{"compound": "T2-MgAl2C2", "method": "GGA-PBE", "remark": "doubtful: it includes the strain energy of another functional's geometry", "enthalpy of formation [eV per atom]": -0.10}
{"compound": "Hf2ZrC3", "space_group": "I4/mmm", "method": "rSCAN", "mean density of states in a window of roughly ±0.2 eV centred on EF [states/eV per atom]": 0.114}
{"compound": "rock-salt muriate of potash", "system": "pressure: 4 GPa", "method": "GGA-PBEsol", "bulk modulus K [GPa]": 37, "experiment": "KCl (NaCl structure, Fm-3m) at ambient pressure: bulk modulus = 17.4 GPa (298 K, adiabatic)"}
{"compound": "ScNi2Al", "space_group": "Fm-3m", "method": "GGA-PBEsol", "c44 [GPa]": 78.88, "ν (Hill average)": 0.308, "speed of sound (longitudinal, polycrystalline) [km s⁻¹]": 6.245, "aggregate shear-wave velocity VS [km s⁻¹]": 3.290, "elastic-constant Debye temperature TD [K]": 461.1}
{"compound": "beta-Sn", "space_group": "I41/amd", "system": "-2.4% biaxial strain in the (001) plane, other dimensions held", "method": "GGA-PBEsol", "computed band gap Eg [eV]": 0.00, "experiment": "unstrained Sn (I41/amd): band gap = 0 eV (a metal, no gap)"}
{"compound": "ordered SrSe0.75S0.25", "space_group": "Pm-3m, No. 221", "method": "GGA-PBEsol", "speed of sound (longitudinal, polycrystalline) [km s⁻¹]": 4.455, "aggregate shear-wave velocity VS [km s⁻¹]": 2.624, "elastic-constant Debye temperature TD [K]": 281.5}
{"compound": "ZrHfCN", "space_group": "P4/mmm, No. 123", "method": "GGA-PBEsol", "remark": "without LO-TO splitting", "ω_max(Γ) [1/cm]": 549}
{"compound": "zinc-blende Sn0.5Ge0.5", "method": "WC", "average volume per atom [Å³/atom]": 28.6}